MACE-MPA-0+D3(BJ) (machine-learned potential) run on CdHgGeSiP4 (I-4) finished: volume = 21.7 Å³ per atom
DFT-HSE06 run on InBaLiCl6 (P312, no. 149) finished: volume = 28.4 Å³ per atom
MACE-MPA-0 (machine-learned potential) run on GaIn4Te5 (Immm, no. 71) finished: volume = 30.1 Å³ per atom
DFT-r2SCAN run on rock-salt InP (Fm-3m) finished: volume = 20.7 Å³ per atom [experiment: InP (F-43m): volume = 25.27 Å³/atom (diffraction)]
DFT-PBEsol run on Au6Sr3Ba (Amm2, no. 38) finished: volume = 27.2 Å³ per atom
sX-LDA run on ZnSnSb2 (I-42d) finished: volume = 30.6 Å³ per atom
DFT-HSE06 run on NiSi (Pmmn, no. 59) finished: volume = 11.3 Å³ per atom [experiment: NiSi (Pnma): volume = 12.15 Å³/atom (diffraction)]
DFT-PBEsol run on Co2Fe3 (P4/mmm, no. 123) finished: volume = 11.0 Å³ per atom
DFT-PBEsol run on Cu2SiTe3 (Cm, no. 8) finished: volume = 25.7 Å³ per atom
MACE-MPA-0 (machine-learned potential) run on La2FeGe4 (Amm2) finished: volume = 22.1 Å³ per atom
DFT-PBEsol run on AgLiCs2BrCl3 (Pmm2, no. 25) finished: volume = 30.2 Å³ per atom
PET-OMAD-S+D3(BJ) (machine-learned potential) run on Pt3Cs2Te4 (Fmmm, no. 69) (remark: doubtful: it relaxed to a cell whose proportions differ from the given one's by over 8%) finished: volume = 29.5 Å³ per atom